DFT results

According to WC, bct Sn (I4/mmm) has a V/N of 26.3 Å³ per atom. In experiments on it, the volume is 29.51 Å³/atom (diffraction).
According to r2SCAN meta-GGA, CeOTe (F$\bar{4}$3m, No. 216) (remark: doubtful) has an effective mass of electrons of 4.34 m0.
According to r2SCAN meta-GGA, K$_{2}$Mn$_{2}$CoO$_{4}$ (C2/c, No. 15) has a calculated gap between occupied and unoccupied bands at the sampled k-points (may overestimate the band gap, reported as 0 below 0.1 eV) of 0.98 eV.
According to PBE+D3, Sn4S7Se (R3m) (+2% uniaxial strain along [0001]) has a calculated lowest direct bandgap of 1.069 eV.